At the DFT-LDA level, ScGe2SbTe5 (space group P3m1, No. 156) (at 2 GPa) shows a mean atomic volume of 26.8 Å^3/atom.
According to vdW-DF2, KVTe2 (space group R3m, No. 160) (remark: doubtful: it includes the strain energy of another functional's geometry) has an E_form of -0.61 eV atom⁻¹.
According to HSEsol, a 2D sheet of BiSBr (-1.5% equibiaxial in-plane strain) (remark: doubtful: the k-points may have missed a band edge, or a crossing of bands) has a calculated bandgap of 2.48 eV.
According to HSE06@PBE, CdZn3O4 (space group Cm, No. 8) (same cell size and shape as MgZn3O4) has a calculated minimum direct band gap of 2.084 eV. As measured, CdZn3O4 (alloy, P63mc) has a band gap of 2.46 eV (film, near-band-edge luminescence).
According to PET-MAD-S 1.6 (machine-learned potential), InGaAsSb (space group Pmm2) (+3% biaxial strain in the (001) plane) has a strain energy of 11.66 meV per atom and a mean in-plane normal stress in the tension-positive convention of 2.119 GPa.
According to DFT (PBE), RuNiAl4 (space group R-3m, No. 166) (same cell size and shape as RuNiSi4) has a ⟨d_NN⟩ of 2.379 Å and an Al-site bond length averaged over the 10 nearest neighbours of 2.635 Å.
At the MACE-MPA-0 (machine-learned potential) level, Sr2YRuO6 (space group R-3, No. 148) shows a mean atomic volume of 14.2 Å^3/atom.
According to PBE+U, SrPbV2O6 (space group Amm2) has a magnetic moment per atom of 0.00 μ_B/atom.
At the DFT (PBEsol) level, InAlS3 (space group R-3, No. 148) shows a mean atomic volume of 19.4 Å^3/atom.
At the MACE-MPA-0 (machine-learned potential) level, ZnSiO3 (space group C2/m, No. 12) shows a mean atomic volume of 9.7 Å^3/atom. Experimentally, ZnSiO3 (C2/c) has a volume of 11.05 Å³/atom (diffraction).
At the DFT (PBE) level, stishovite (SiO2) (space group P42/mnm, No. 136) shows a D_calc of 4.133 g cm⁻³, a ⟨d_NN⟩ of 1.774 Å, a cell length a of 4.236 Å, a cell length c of 2.690 Å and a shortest distance between silicon and a neighbouring atom of 1.774 Å. Experimentally, it has a density of 4.28 g/cm³ (stishovite, ambient conditions) and a = 4.18, c = 2.67 Å (stishovite, 298 K).
At the DFT (PBE) level, YSc2InN4 (space group P4/mmm) shows a mean atomic volume of 12.9 Å^3/atom.
According to DFT (PBE), HfZrSi2O8 (space group I-4m2, No. 119) (under biaxial strain of -0.8% in the (001) plane) (remark: doubtful) has a reciprocal of the direction-averaged inverse hole effective mass of 2.268 m_e.
At the TASK level, cubic perovskite SrSnO3 shows an average electron effective mass of 0.25 m_e.
According to DFT (PBE), TiCu (space group P63/mmc, No. 194) has an elastic stiffness coefficient c33 of 162.7 GPa, an elastic stiffness coefficient c44 of 32.06 GPa and a maximum spin magnetic moment on a single atom of 0.540 Bohr magnetons.
At the revTPSS level, SnSi4 (space group C2/m, No. 12) (same cell size and shape as GeSi4) shows a calculated bandgap of 0.00 eV.